When NaMnSb (P4/nmm) is measured, the density is 4.39 g/cm³ (Cu2Sb type, measured density).
Task: estimate the r2SCAN result for NaMnSb [P4/nmm, tetragonal].
Answer: density 4.48 g/cm^3, decomposition energy ΔE_d (compound minus competing phases) -155 meV/atom and cohesive energy E_c 2.80 eV atom⁻¹

As measured, BaGa2GeSe6 (R3) has a thermal conductivity of 0.63 W/(m K) (in the basal plane, 298 K).
Q: What does Boltzmann equation in PBEsol give for BaGa2GeSe6 [P1] (temperature: 300)?
A: The average phonon thermal conductivity at 300 K from Boltzmann transport with the PBEsol functional is 0.614 W/(m K), the PBEsol Boltzmann-transport lattice thermal conductivity κ_l along the lowest-κ direction at 300 K is 0.56 W/(m K), the lattice thermal conductivity anisotropy κ_max/κ_min at 300 K (PBEsol, BTE) is 1.28, the mean relative phonon linewidth at 300 K (BTE, PBEsol) is 3.25 % and the relative contribution of phonon coherences to the lattice thermal conductivity at 300 K (BTE, PBEsol) is 21.01 %.

Q: What does optB86b-vdW give for Ho3SnTe2 [C2/m, monoclinic] (remark: 4f moments left out)?
A: The total magnetic moment per atom is 0.0 μB per atom.

Measurements on SmZnAsO (P4/nmm) find a band gap of 1.9 eV (optical).
Task: estimate the HSE06 result for SmZnAsO [P4/nmm, tetragonal] (remark: 4f levels left out).
Answer: calculated direct gap E_g^dir 1.77 eV and calculated band gap including spin-orbit coupling 1.66 eV

Task: estimate the PET-MAD scaled to r2SCAN, in a cluster expansion on structures that the potential relaxed and DFT didn't result for Pd8CuSb2 [Immm, orthorhombic] (pair: Cu Pd).
Answer: DFT-scaled disordering temperature from a machine-learning potential's cluster expansion 1730 K, antisite defect fraction x_AS(1000 K) from a DFT-scaled MLFF cluster expansion 12.1 % and ordering energy from an MLIP-based cluster expansion, scaled to DFT 50 meV/atom

Task: estimate the r2SCAN result for the (017) surface of Ca3Cu4Si4 [Immm].
Answer: E_vac − E_F 3.8 eV

Task: estimate the r2SCAN result for TiNbB2 [Amm2, orthorhombic].
Answer: density 6.13 g/cm^3, decomposition energy ΔE_d (compound minus competing phases) -1 meV/atom, cohesive energy E_c 6.73 eV atom⁻¹ and density of states at the Fermi level 0.40 per eV per atom

Q: What does r2SCAN+rVV10 give for NaSi2P3 [Cc]?
A: The mean atomic volume is 20 Å³ per atom.